DFT results

PBE run on Ti3Ni3Si2B (space group P-62m) finished: atomic volume = 12.3 Å³ per atom
HSE06 run on tetragonal Bi2Th3O8I2 (space group I4mm) finished: calculated bandgap energy = 2.51 eV
r²SCAN+rVV10 run on cubic Rb3Ru4P5 (space group Im-3m) finished: ΔH_f = -0.58 eV/atom
r²SCAN+U run on orthorhombic BaFe4InO7 (space group Imm2) finished: magnetic moment = 0.00 μ_B/atom
r2SCAN run on tetragonal TlCu2S2 (space group I4/mmm) finished: theoretical density = 6.83 g/cm³, energy above the lowest-energy combination of other phases = -22 meV per atom, cohesive energy = 3.51 eV/atom, electronic density of states at the Fermi level N(E_F) = 0.51 per eV per atom
r2SCAN run on rhombohedral Ni3TeO6 (space group R3) finished: theoretical density = 6.42 g/cm³, energy above the lowest-energy combination of other phases = -36 meV per atom, cohesive energy = 4.50 eV/atom
the learned potential PET-OMATPES, at its own relaxed structure and not DFT's run on hexagonal Lu2NiGaO6 (space group P-6m2) finished: mean atomic volume of the MLFF-optimized structure = 11.55 Å³ per atom, MLFF-predicted E_form after MLFF relaxation = -2.753 eV/atom, ΔE_MLIP vs. competing phases (all phases MLIP-relaxed) = 68 meV per atom
PBEsol+U+V run on KFeSe2 (space group C2/c), element: Fe finished: mean U_LR = 5.24 eV, average metal–ligand intersite Hubbard V from linear response = 0.36 eV, d-orbital contribution to the valence band maximum from PBEsol+U+V = 5 %
r²SCAN+U run on tetragonal Rb2CoMnO4 (space group I-4) finished: largest local moment = 3.06 Bohr magnetons, μ_0M = 0.00 T, absolute spin polarisation at the Fermi level = 100 %
PBE run on tetragonal CsAl(OH)4 (space group P4/n) finished: theoretical density = 2.77 g/cm³, energy above the lowest-energy combination of other phases = -7 meV per atom, cohesive energy = 4.22 eV/atom
PBE run on Fe3AuN (space group Pm-3m) finished: magnetic moment = 1.48 μ_B/atom
r2SCAN run on orthorhombic Hf2Ni2H (space group Amm2) finished: ΔH_f = -0.45 eV/atom
r²SCAN+U run on tetragonal MnF4 (space group I41/a) (remark: the magnetic order is undecided) finished: magnetic moment = 0.00 μ_B/atom
PBE run on tetragonal NdAsTe (space group I4/mmm) finished: atomic volume = 27.2 Å³ per atom
HSE06 run on monoclinic FeSc2CrN4 (space group C2) finished: calculated lowest direct bandgap = 1.71 eV
HSEsol run on tetragonal LuOBr (space group P4/nmm) finished: magnetic moment = 0.00 μ_B/atom
HSE06 run on NaAg4S2I (space group Cm) finished: calculated lowest direct bandgap = 1.77 eV
PBE run on GeS2 (space group P-3m1) finished: magnetic moment = 0.00 μ_B/atom
r²SCAN+U+rVV10 run on cubic Cs2KCrCl6 (space group Fm-3m) finished: magnetic moment = 0.00 μ_B/atom
r2SCAN run on Li3ZrPd4 (space group Im-3m) finished: ΔH_f = -0.50 eV/atom
r2SCAN run on tetragonal K2TeBr4 (space group P4/mmm) finished: magnetic moment = 0.00 μ_B/atom
r²SCAN+rVV10 run on rhombohedral KBrO3 (space group R3m) finished: atomic volume = 16.2 Å³ per atom [experiment: volume = 16.95 Å³/atom (diffraction)]
r2SCAN run on trigonal Li2Mg4Ni9P3 (space group P-3m1) finished: magnetic moment = 0.00 μ_B/atom
HSE06 run on monoclinic Rb2KFeF6 (space group C2/m) finished: ΔH_f = -2.87 eV/atom
r²SCAN+rVV10 run on CaGdAgS3 (space group C2/c) finished: ΔH_f = -1.83 eV/atom
r²SCAN+rVV10 run on rhombohedral LiCu3Se3 (space group R-3) finished: atomic volume = 18.0 Å³ per atom
r2SCAN run on trigonal Na2AgBr3 (space group P-3m1) finished: ε_∞ (r2SCAN) = 3.38
r²SCAN linear response, Monte Carlo run on thiospinel CoRh2S4 (space group Fd-3m) finished: Néel point calculated by the linear-response method = 262 K [experiment: Néel temperature = 418 K (for Co, of the Co moments)]
r²SCAN+U run on cubic CsMnVO4 (space group F-43m) finished: largest local moment = 3.90 Bohr magnetons, μ_0M = 0.00 T, energy advantage of parallel spin alignment over the best alternative arrangement = -7 meV per magnetic atom
r2SCAN run on monoclinic Sr2MgTeO6 (space group C2/m) finished: ΔH_f = -2.55 eV/atom
r²SCAN+rVV10 run on triclinic LiLaCu2O5 (space group P-1) finished: shear modulus G = 46 GPa, elastic modulus = 121 GPa
r²SCAN+rVV10 run on orthorhombic TlLuSn2S4 (space group Cmmm) finished: ΔH_f = -1.04 eV/atom